We ran r2SCAN on HfLiSe2 (P-3m1, trigonal) and found that its average volume per atom is 19.8 Å³/atom.
We ran r2SCAN+D3(BJ) on NaInO2 (I-42d) (remark: doubtful: it relaxed to a cell whose proportions differ from the given one's by over 8%) and found that its E_form is -1.74 eV atom⁻¹.
When AlIn2Sc (I-4m2, tetragonal) is calculated with HSE06 (remark: without LO-TO splitting), the highest phonon wavenumber at q = 0 (without LO–TO splitting) is 223 cm^-1.
In experiments on Cs2HfI6 (Fm-3m), the volume is 43.46 Å³/atom (diffraction). We ran HSE06 on vacancy-ordered double perovskite cesium hafnium iodide and found that its average volume per atom is 46.9 Å³/atom.
We ran PBEsol on spinel CdIn2O4 (Fd-3m) (-0.5% uniaxial strain along [001]) (remark: without LO-TO splitting) and found that its highest phonon wavenumber at q = 0 (without LO–TO splitting) is 582 cm^-1.
We ran PBEsol+D3(BJ) on CaCu4Sn (F-43m) and found that its average volume per atom is 14.5 Å³/atom.
We ran optB88-vdW on PbVO2 (R-3m, rhombohedral) (+1% uniaxial strain along [11-20]) and found that its magnetization M is 0.45 Bohr magnetons per atom.
When WNbS2Te2 (P3m1, trigonal) is calculated with rVV10, the average volume per atom is 23.3 Å³/atom.
When unstrained BeO (bromellite, P63mc) is measured, the highest zone-centre phonon is 1097 cm⁻¹ (Raman). We ran r2SCAN+D3(BJ) on BeO (P42/mnm) (+3% biaxial strain in the (110) plane) (remark: without LO-TO splitting) and found that its highest phonon wavenumber at q = 0 (without LO–TO splitting) is 962 cm^-1.
In experiments on Zr3GeO8 (I-42m), the volume is 10.91 Å³/atom (diffraction). When Zr3GeO8 (P-43m) is calculated with rigid-ion Morse (force field), the average volume per atom is 11.0 Å³/atom.
When La6CuAuGa4 (I4/mmm) is calculated with PBEsol, the E_form is -0.50 eV atom⁻¹.
We ran r2SCAN on TaLu6O12 (R-3, rhombohedral) and found that its largest normal-mode wavenumber at the simulation cell's Brillouin-zone center is 777.6 cm^-1.